Computed values

orthorhombic HfTiGe$_2$ (Pmmn, orthorhombic) by DFT (PBEsol) => density of states within about 0.4 eV of the Fermi level 0.479 states/eV per atom
rhombohedral CdZnS$_2$ (R3m, rhombohedral), ε_[0001] = -1.6%, uniaxial by r2SCAN meta-GGA => mean transverse strain 0.511 %
FeB-type manganese monoboride (Pnma, orthorhombic) by PET-OMat-S (machine-learned potential) => volume 8.4 Å³/atom; vs observed: volume 8.58 Å³/atom (diffraction)
MnPtSb (F-43m) by r2SCAN meta-GGA => net moment 1.39 μB/atom; vs observed: saturation moment per atom 1.33 μB (C1_b half-Heusler)
hexagonal La$_3$AgSiS$_7$ (P6$_3$, hexagonal) by HSE06@PBE => computed smallest direct gap 3.572 eV
cubic YPtSn (F$\bar{4}$3m, cubic) by PET-OMat-S (machine-learned potential) (remark: without LO-TO splitting) => top optical phonon 153 cm-1
rhombohedral AuAgCl$_2$ (R3m, rhombohedral) by HSE06@PBE => computed band gap 1.12 eV
antifluorite Cu2Se (Fm-3m) by PBEsol+D3(BJ) => volume 15.0 Å³/atom; vs observed: Cu2Se (F-43m): volume 16.60 Å³/atom (diffraction)
hexagonal TaNbCo$_6$ (P$\bar{6}$m2, hexagonal), ε_[11$\bar{2}$0] = +1.5%, uniaxial by PET-OMat-S (machine-learned potential) => energy relative to the unstrained cell 2.110 meV/atom, uniaxial stress, positive in tension 3.756 GPa
orthorhombic ScB$_3$N$_4$ (Pmm2, orthorhombic) by PET-OMat-S (machine-learned potential) (remark: doubtful: it includes the strain energy of another functional's geometry) => energy of formation -0.51 eV/atom
Sc2Ge2Te5 (P-3m1) by PBEsol0 => computed smallest direct gap 1.697 eV
tetragonal Fe$_6$GeSi (P4/mmm, tetragonal), (001) in-plane biaxial strain of +2% by SevenNet-0 (machine-learned potential) => energy relative to the unstrained cell 3.846 meV/atom, mean in-plane stress, positive in tension 2.521 GPa
rhombohedral Al$_2$SeS (R3m, rhombohedral) by HSE06 hybrid DFT => computed band gap 1.97 eV
trigonal LaLiO$_2$ (P3m1, trigonal) by SevenNet-0 (machine-learned potential) => volume 16.9 Å³/atom
tetragonal LuOs$_2$Si$_2$ (I4/mmm, tetragonal) by DFT (PBEsol) => density of states within about 0.2 eV of the Fermi level 0.579 states/eV per atom
orthorhombic NbTaV$_2$Si$_4$ (Pmmm, orthorhombic), in the HfTaV$_2$Si$_4$ lattice by DFT (PBE) => density of states within about 0.2 eV of the Fermi level 0.625 states/eV per atom